Calculated properties

## cubic LaAlO3 (Pm-3m)
r2SCAN meta-GGA results
shear modulus: 144 GPa
Young's modulus of elasticity: 352 GPa
Poisson's ratio: 0.22
calculated density: 6.54 g/cm3
hydrostatic bulk modulus: 212 GPa
A^U: 0.20
experiment: LaAlO3 (R-3c): bulk modulus = 195.8 GPa (average of Carpenter et al.'s measured elastic constants); LaAlO3 (pseudocubic perovskite, R-3c): density = 6.51 g/cm³ (single crystal, 298 K)

## Sr3NiRh2O9 (P-3m1, no. 164)
r2SCAN+U results
shear modulus: 74.8 GPa
Young's modulus of elasticity: 194 GPa
Poisson's ratio: 0.30
calculated density: 6.15 g/cm3
hydrostatic bulk modulus: 161 GPa
A^U: 0.01

## Zr3O3N2 (Cm)
r2SCAN meta-GGA results
shear modulus: 74.6 GPa
Young's modulus of elasticity: 198 GPa
Poisson's ratio: 0.32
calculated density: 5.08 g/cm3
hydrostatic bulk modulus: 188 GPa
A^U: 1.1

## Cu7Ag (Pmmm, no. 47)
r2SCAN meta-GGA results
shear modulus: 46.0 GPa
Young's modulus of elasticity: 125 GPa
Poisson's ratio: 0.36
calculated density: 9.39 g/cm3
hydrostatic bulk modulus: 150 GPa
A^U: 3.4

## C30H24CoN8O10 (P-1)
r2SCAN+rVV10 results
shear modulus: 13.6 GPa
Young's modulus of elasticity: 35.4 GPa
Poisson's ratio: 0.30
calculated density: 1.75 g/cm3
hydrostatic bulk modulus: 19.7 GPa
A^U: 12

## PdTiO4 (Cmmm, no. 65)
r2SCAN meta-GGA results
shear modulus: 85.4 GPa
Young's modulus of elasticity: 229 GPa
Poisson's ratio: 0.34
calculated density: 5.74 g/cm3
hydrostatic bulk modulus: 234 GPa
A^U: 7.4

## La6SnAs2Te3 (C2/m, no. 12)
r2SCAN+rVV10 results
shear modulus: 34.2 GPa
Young's modulus of elasticity: 86.4 GPa
Poisson's ratio: 0.26
calculated density: 6.29 g/cm3
hydrostatic bulk modulus: 61.1 GPa
A^U: 1.7

## NaCl-type GdBi
r2SCAN+rVV10 results
shear modulus: 35.6 GPa
Young's modulus of elasticity: 88.8 GPa
Poisson's ratio: 0.25
calculated density: 9.52 g/cm3
hydrostatic bulk modulus: 58.4 GPa
A^U: 1.4

## Zr6CN5 (C2/m, no. 12)
r2SCAN meta-GGA results
shear modulus: 163 GPa
Young's modulus of elasticity: 403 GPa
Poisson's ratio: 0.24
calculated density: 7.12 g/cm3
hydrostatic bulk modulus: 255 GPa
A^U: 0.18

## La2Rh4Sn3As (P-4m2, no. 115)
r2SCAN meta-GGA results
shear modulus: 35.1 GPa
Young's modulus of elasticity: 96.0 GPa
Poisson's ratio: 0.37
calculated density: 8.79 g/cm3
hydrostatic bulk modulus: 122 GPa
A^U: 0.13

## Ca3Ir (Pnma, no. 62)
r2SCAN meta-GGA results
shear modulus: 20.3 GPa
Young's modulus of elasticity: 51.5 GPa
Poisson's ratio: 0.27
calculated density: 4.51 g/cm3
hydrostatic bulk modulus: 34.7 GPa
A^U: 0.61

## Y2ScSi2 (P4/mbm, no. 127)
r2SCAN meta-GGA results
shear modulus: 66.0 GPa
Young's modulus of elasticity: 158 GPa
Poisson's ratio: 0.20
calculated density: 4.15 g/cm3
hydrostatic bulk modulus: 86.3 GPa
A^U: 0.20

## Sc5MgIr4 (P4/mmm, no. 123)
r2SCAN meta-GGA results
shear modulus: 48.5 GPa
Young's modulus of elasticity: 126 GPa
Poisson's ratio: 0.30
calculated density: 9.46 g/cm3
hydrostatic bulk modulus: 96.2 GPa
A^U: 2.1

## CuScS2 (P3m1)
r2SCAN meta-GGA results
shear modulus: 41.0 GPa
Young's modulus of elasticity: 107 GPa
Poisson's ratio: 0.30
calculated density: 3.96 g/cm3
hydrostatic bulk modulus: 90.9 GPa
A^U: 0.47

## MnP-type FeAs (Pnma, no. 62)
r2SCAN meta-GGA results
shear modulus: 87.3 GPa
Young's modulus of elasticity: 200 GPa
Poisson's ratio: 0.15
calculated density: 7.75 g/cm3
hydrostatic bulk modulus: 93.3 GPa
A^U: 0.30
experiment: density = 7.83 g/cm³, bulk modulus = 113.5 GPa (orthorhombic MnP-type, powder, 300 K, x-ray diffraction in diamond anvil cell)

## KSb (P21/c, no. 14)
r2SCAN+rVV10 results
shear modulus: 8.1 GPa
Young's modulus of elasticity: 21.0 GPa
Poisson's ratio: 0.30
calculated density: 3.56 g/cm3
hydrostatic bulk modulus: 17.8 GPa
A^U: 1.4
experiment: density = 3.52 g/cm³ (X-ray)

## RhPdSn (P63/mmc)
r2SCAN meta-GGA results
shear modulus: 33.5 GPa
Young's modulus of elasticity: 94.6 GPa
Poisson's ratio: 0.41
calculated density: 11.2 g/cm3
hydrostatic bulk modulus: 174 GPa
A^U: 2.1

## Zr5CuSb3 (P63/mcm)
r2SCAN meta-GGA results
shear modulus: 73.2 GPa
Young's modulus of elasticity: 184 GPa
Poisson's ratio: 0.25
calculated density: 7.86 g/cm3
hydrostatic bulk modulus: 124 GPa
A^U: 0.12

## BaMgAu2In (I-4m2, no. 119)
r2SCAN meta-GGA results
shear modulus: 16.2 GPa
Young's modulus of elasticity: 44.4 GPa
Poisson's ratio: 0.37
calculated density: 8.67 g/cm3
hydrostatic bulk modulus: 56.3 GPa
A^U: 0.73

## Ba3Rh2HfO9 (P-3m1, no. 164)
r2SCAN meta-GGA results
shear modulus: 84.2 GPa
Young's modulus of elasticity: 217 GPa
Poisson's ratio: 0.29
calculated density: 7.80 g/cm3
hydrostatic bulk modulus: 173 GPa
A^U: 0.06

## FeNiP6 (C2/m, no. 12)
r2SCAN meta-GGA results
shear modulus: 120 GPa
Young's modulus of elasticity: 284 GPa
Poisson's ratio: 0.19
calculated density: 4.32 g/cm3
hydrostatic bulk modulus: 150 GPa
A^U: 0.02

## Sc6PS5 (C2/m, no. 12)
r2SCAN meta-GGA results
shear modulus: 61.5 GPa
Young's modulus of elasticity: 153 GPa
Poisson's ratio: 0.25
calculated density: 3.56 g/cm3
hydrostatic bulk modulus: 101 GPa
A^U: 0.83

## SrCu2GeSi (I4mm, no. 107)
r2SCAN meta-GGA results
shear modulus: 55.7 GPa
Young's modulus of elasticity: 138 GPa
Poisson's ratio: 0.23
calculated density: 5.88 g/cm3
hydrostatic bulk modulus: 86.2 GPa
A^U: 0.17

## Zr3AuCN (P-3m1)
r2SCAN meta-GGA results
shear modulus: 74.0 GPa
Young's modulus of elasticity: 196 GPa
Poisson's ratio: 0.32
calculated density: 8.94 g/cm3
hydrostatic bulk modulus: 182 GPa
A^U: 0.40